DFT results

Li3GeTeSe2 [P21/c]; r2SCAN+rVV10; volume per atom: 22.3 Å^3/atom
In2Se5 [P21/m, No. 11]; r2SCAN+rVV10; volume per atom: 28.6 Å^3/atom
Ti4Cd4InB6 [P3m1, No. 156]; r²SCAN; volume per atom: 13.6 Å^3/atom
ZrSi2-type hafnium disilicide; PBEsol; volume per atom: 15.9 Å^3/atom [observed: volume = 16.23 Å³/atom (diffraction)]
LuO(OH) [Pmn21]; r²SCAN; volume per atom: 10.9 Å^3/atom
HgCdF4 [P4/mmm]; r2SCAN+rVV10; volume per atom: 13.4 Å^3/atom
Zn4Sb2Te3 [I41/amd, No. 141]; r2SCAN+rVV10; volume per atom: 28.8 Å^3/atom
Li3Mg12FeO16 [Im-3m, No. 229]; r2SCAN+U; volume per atom: 9.1 Å^3/atom